rhombohedral Cd₄Zn₃S₅Te₂ in R3m, no. 160, at 4.5 GPa
functional: HSE06
cell volume per atom: 24 A^3/atom

rhombohedral scandium tin selenide (Sc₂SnSe) in R3̄m, no. 166
functional: r2SCAN
remark: doubtful: it relaxed to a cell whose proportions differ from the given one's by over 8%
cell volume per atom: 23 A^3/atom

orthorhombic AgCu₂PS₄ in Pmn2₁, no. 31, -1.6% biaxial strain in the (001) plane
functional: PBEsol+D3
cell volume per atom: 17 A^3/atom

rock-salt NbC in Fm3̄m, no. 225, +2% biaxial strain in the (110) plane
functional: LDA
cell volume per atom: 11 A^3/atom
expt.: unstrained NbC (Fm-3m): volume 11.16 Å³/atom (diffraction)

wurtzite GaP in P63mc, +1.2% biaxial strain in the (10-10) plane
functional: PBEsol+D3(BJ)
cell volume per atom: 20 A^3/atom
expt.: unstrained GaP (F-43m): volume 20.24 Å³/atom (diffraction)

tetragonal Sr₂Cu₂GeSi in P4mm, no. 99
functional: optB86b-vdW
cell volume per atom: 22 A^3/atom

Na2KPdCl5F in Cm
functional: SevenNet-l3i5 (machine-learned potential)
cell volume per atom: 26 A^3/atom

rhombohedral CIN in R3m, no. 160, at 3 GPa
functional: LDA
cell volume per atom: 19 A^3/atom

hexagonal Pt-Cu compound PtCu₅ in P6̄2m, no. 189
functional: EAM (force field)
cell volume per atom: 12 A^3/atom

Mg4ZnCdO6 in C2/m
functional: PBEsol
cell volume per atom: 10 A^3/atom

GaN in P42/mnm
functional: LDA
cell volume per atom: 12 A^3/atom
expt.: GaN (P63mc): volume 11.52 Å³/atom (diffraction)

NaAlSe2O8 in C2/m
functional: SevenNet-0 (machine-learned potential)
cell volume per atom: 14 A^3/atom

S in Cmme, at 1.5 GPa
functional: PET-OMat-S+D3(BJ) (machine-learned potential)
remark: doubtful: it relaxed to a cell whose proportions differ from the given one's by over 8%
cell volume per atom: 21 A^3/atom
expt.: S (Fddd) at ambient pressure: volume 25.52 Å³/atom (diffraction)

tetragonal magnesium platinum gold antimonide (Mg₂PtAuSb₂) in P4̄m2, no. 115
functional: r2SCAN
cell volume per atom: 22 A^3/atom

cubic Sc-Zr-Ni compound ScZrNi₂ in Fm3̄m, no. 225
functional: SevenNet-l3i5 (machine-learned potential)
cell volume per atom: 16 A^3/atom

Sn2PbSi in R3m
functional: LDA
cell volume per atom: 30 A^3/atom